Within PET-OMAD-S (machine-learned potential), Ti2NbW3Al10 (space group P4mm) (+1.5% biaxial strain in the (110) plane) is found to have a volume of 15.6 Å³/atom.

AlBP2 (space group P-6m2) (at 1.5 GPa) was studied in PBEsol+D3(BJ), where its volume equals 13.9 Å³/atom.

Ag2InSn (space group P4/mmm) (+3% biaxial strain in the (001) plane) was studied in PET-MAD-S 1.6 (machine-learned potential), where its volume equals 21.5 Å³/atom.

Within MACE-MPA-0 (machine-learned potential), Sb3InO4Te2 (space group Amm2) (at 8 GPa) is found to have a volume of 16.9 Å³/atom.

SrGd2Se4 (space group I-42d) was studied in PBE+U, where its volume equals 25.8 Å³/atom.

Within DFT-PBE, TaNb2CuAl7 (space group Cm) is found to have a volume of 16.0 Å³/atom.

Within DFT-PBEsol, MnFe2Ni3 (space group P4/mmm) (-1% biaxial strain in the (001) plane) is found to have a volume of 10.6 Å³/atom.

Pb2HfNbO6 (space group P4/mmm) (P4/mmm order with 67% unlike pairs) was studied in PET-OMAD-S (machine-learned potential), where its volume equals 13.5 Å³/atom.

BaAl2SnO6 (space group P4/mmm) (at 4 GPa) was studied in rigid-ion Morse (force field), where its volume equals 10.5 Å³/atom.

Within DFT-PBEsol, HfZrNb2O8 (space group Pmm2) (+0.5% biaxial strain in the (001) plane) is found to have a volume of 10.7 Å³/atom.

fcc nickel was studied in MEAM (force field), where its volume equals 10.9 Å³/atom. Experiment gives it a volume of 10.94 Å³/atom (293 K, diffraction).

ScTaPd2Sn2 (space group R3m) was studied in PET-OMat-S (machine-learned potential), where its volume equals 21.0 Å³/atom.